Calculated properties

| Formula | Space group | System | Functional | Remark | Result | measured |
|---|---|---|---|---|---|---|
| SrB2O4 | C2/c | - | r2SCAN+rVV10 | - | volume 12.0 Å³ per atom | SrB2O4 (Pbcn): volume 12.26 Å³/atom (293 K, diffraction) |
| Li2CO3 | Cm | - | HSE06 | - | calculated band gap 6.94 eV | Li2CO3 (C2/c): optical gap 7.5 eV (roughly, between 7.1 and 7.6 eV by the onset's assumed shape, at 295 K, by reflection electron energy loss spectroscopy) |
| LuTaO4 | I41/a | - | HSE06 | - | calculated least direct gap 6.21 eV; density 9.75 g/cm³; energy above competing phases 22 meV/atom | LuTaO4 (phase not stated): density 9.75 g/cm³ |
| brucite-type CaO2H2 | - | - | PBE | - | net magnetic moment 0.00 μB per atom | - |
| MgHgF3 | R-3m | - | r2SCANh | - | net magnetic moment 0.00 μB per atom | - |
| BaAg4Cd | P-6m2 | - | r2SCAN | - | net magnetic moment 0.00 μB per atom | - |
| Tl2HgO2 | R-3m | - | r2SCAN+rVV10 | - | net magnetic moment 0.00 μB per atom | - |
| MgCoO2 | Fd-3m | - | r2SCAN+U | - | density 5.04 g/cm³; energy above competing phases 7 meV/atom | - |
| KNa(NO3)2 | Cc | - | r2SCANh | - | net magnetic moment 0.00 μB per atom | - |
| TiCuAl | Cmcm | - | r2SCAN | - | volume 14.4 Å³ per atom | - |
| CeNb2O6 | Pnma | - | r2SCAN+U | the magnetic order is undecided | net magnetic moment 0.16 μB per atom | - |
| Y4Ga3 | P4/mmm | - | r2SCAN | - | formation energy -0.57 eV per atom | - |
| chalcopyrite CdSnP2 | I-42d | - | the RPA on the volume (on PBEsol's orbitals) | - | volume by the RPA 25.11 Å³ per atom | - |
| BaMgPt | Pnma | - | r2SCAN | - | net magnetic moment 0.00 μB per atom | - |
| PTeO3F3 | Cc | - | DD-r2SCANH with spin-orbit coupling | - | excess of the least direct gap over the band gap by DD-r2SCANH 0.14 eV | - |
| KV4C3O2 | R-3m | - | r2SCAN | - | net magnetic moment 0.00 μB per atom | - |
| Ac2CoMnO6 | P63mc | - | r2SCAN+U | - | formation energy -2.79 eV per atom | - |
| UIrPtAlSi | P4/nmm | H interstitial | r2SCAN | - | binding energy of one added H atom -0.24 eV; volume that one added H atom takes up 2.1 Å³; change of the cell's net moment with one H atom added 0.12 μB | - |
| Rb3PdH3 | P4/mbm | - | r2SCAN | - | formation energy -0.27 eV per atom | - |
| Mn2NiAl | P4mm | - | r2SCAN+rVV10 | - | volume 12.9 Å³ per atom | - |
| LaScOSe2 | C2/m | - | r2SCAN+rVV10 | - | volume 20.7 Å³ per atom | - |
| Na4FeO5 | C2/m | - | r2SCAN+U | the crystal is unstable | energy to give off O2 -0.66 eV per molecule | - |
| LaAu2ZnSi | I4mm | - | r2SCAN | - | bulk modulus 106 GPa | - |
| Sn2TeS6 | P-31m | - | PBE | - | density 3.63 g/cm³; energy above competing phases 33 meV/atom; cohesive energy 3.24 eV/atom | - |
| CuIn2TiO6 | P1 | - | r2SCAN+U | the magnetic order is undecided | net magnetic moment 0.10 μB per atom | - |
| Ta10Mo2Ni3 | Cmmm | - | r2SCAN | - | volume 16.3 Å³ per atom | - |
| LiTi2Mn2Al | C2/m | - | r2SCAN | - | density 4.28 g/cm³; cohesive energy 3.55 eV/atom; states at Fermi level 0.717 per eV per atom | - |
| Tl2TiF6 | Fm-3m | - | r2SCAN+rVV10 | - | bulk modulus 27 GPa | - |
| LaLuSc2O6 | Pmc21 | - | HSE06 | - | calculated band gap 6.12 eV | - |
| Cs2LaLuO4 | C2/m | - | an optimally tuned hybrid (PBE-based) | - | tuned share of exact exchange at short range 23.3 %; spread of the Wannier function that it's tuned on 1.64 Å² | - |
| Tl2CdSnTe4 | I-42m | - | HSE06 | - | volume 34.0 Å³ per atom | volume 32.02 Å³/atom (175 K, diffraction) |
| Sr2SiO3(CO3) | P21 | start: r²SCAN | GW (G0W0 from r2SCAN) | - | calculated band gap 8.03 eV | - |